| Crystal | Space group | System | Functional | Result | observed |
|---|---|---|---|---|---|
| EuSnF6 | Fm-3m | - | r2SCAN | density 3.80 g/cm³; energy above competing phases 64 meV/atom; cohesive energy 4.60 eV/atom; states at Fermi level 0.18 per eV per atom | - |
| Ca5FeCr2O8 | Pmmm | - | r²SCAN+U | largest atomic moment 3.32 μB; magnetisation 0.00 T; lead of parallel spins over the best other order -257 meV per magnetic atom | - |
| CaIr4ZnB4 | F222 | - | r2SCAN | net magnetic moment 0.00 μB/atom | - |
| MgMnNiAl | F-43m | - | r2SCAN | net magnetic moment 1.00 μB/atom | - |
| NiCrS2 | P-3m1 | - | r2SCAN | volume 14.5 Å³/atom | - |
| Pa2SrBa3O9 | P-3m1, #164 | - | r2SCAN | volume 18.1 Å³/atom | - |
| LiFeF4 | I41md | - | PBE0 | calculated least direct gap 6.00 eV; density 3.53 g/cm³ | - |
| cubic Laves phase Fe2Sc | - | - | r2SCAN | net magnetic moment 1.11 μB/atom | Fe2Sc (P63/mmc): saturation moment per atom 0.7733 μB (powder, 4 K, magnetometry) |
| HfPdZn | P-62m | - | r2SCAN | net magnetic moment 0.00 μB/atom | - |
| RuCrSr3O7 | I4mm, #107 | transition: Curie | r²SCAN linear response | Curie-Weiss temperature by linear response -270 K | - |
| CaF2 | Pnma, #62 | - | HSE06 | formation energy -4.03 eV/atom | CaF2 (Fm-3m): formation enthalpy -290.3 kcal/mol |
| CaAs | P-62m, #189 | - | r²SCAN+rVV10 | volume 26.0 Å³/atom | volume 26.39 Å³/atom (diffraction) |
| Na3Mo2Br9 | Cm | - | r²SCAN+rVV10 | volume 28.0 Å³/atom | - |
| AlAuNb | Cmcm, #63 | - | r2SCAN | volume 16.4 Å³/atom | - |
| Cr3Ba2O4Cl2 | I4/mmm, #139 | - | r2SCAN | formation energy -2.37 eV/atom | - |
| TlMgSc | Cmmm, #65 | - | r2SCAN | volume 22.5 Å³/atom | - |
| BiTlO2 | C2/c, #15 | - | r2SCAN | net magnetic moment 0.00 μB/atom | - |
| MgPrSb2Te6 | R3, #146 | - | r²SCAN+rVV10 | volume 34.7 Å³/atom | - |
| CrAsO3 | P6322, #182 | - | r²SCAN+rVV10 | shear modulus 31 GPa; Young's modulus 77 GPa | - |
| Th3Y2Ba3O12 | P-3m1, #164 | - | r2SCAN | volume 16.4 Å³/atom | - |
| CuCs2F4 | I4/mmm, #139 | - | r2SCAN | largest atomic moment 0.75 μB; magnetisation 0.00 T; lead of parallel spins over the best other order -4 meV per magnetic atom | - |
| Rb2SiAs2 | Ibam, #72 | - | HSEsol | net magnetic moment 0.00 μB/atom | - |
| BaAg2TiSe4 | P2 | - | r2SCAN | density 4.95 g/cm³; cohesive energy 3.96 eV/atom | - |
| Os2ReTa2Zr | Pmma, #51 | - | r2SCAN | formation energy -0.48 eV/atom | - |
| Mn2BC2 | I4/mmm, #139 | - | r2SCAN | density 3.66 g/cm³; cohesive energy 5.40 eV/atom; states at Fermi level 0.146 per eV per atom | - |
| Cd2TeS | Pna21, #33 | - | HSEsol | calculated least direct gap 1.76 eV; calculated band gap with spin-orbit coupling 1.59 eV; density 5.52 g/cm³; energy above competing phases 18 meV/atom | - |
| monoclinic FeAsO4 | - | - | r²SCAN+U | bulk modulus 82 GPa | - |
| Co3FeSc2P2 | Amm2, #38 | - | PBE | volume 13.5 Å³/atom | - |
| Cr3CAs | Cmcm | - | r2SCAN | net magnetic moment 0.60 μB/atom | - |
| TlTmTe2 | R-3m | - | r²SCAN+rVV10 | density 7.86 g/cm³; energy above competing phases -50 meV/atom | density 7.58 g/cm³ (α-NaFeO2 type, X-ray density) |
| Zr3Al | Pm-3m | (211) surface | r2SCAN | surface energy 1.94 J/m2 | - |
| GaPdU | P-62m, #189 | - | PBE | density 11.77 g/cm³; energy above competing phases 57 meV/atom; cohesive energy 4.58 eV/atom; states at Fermi level 1.71 per eV per atom | - |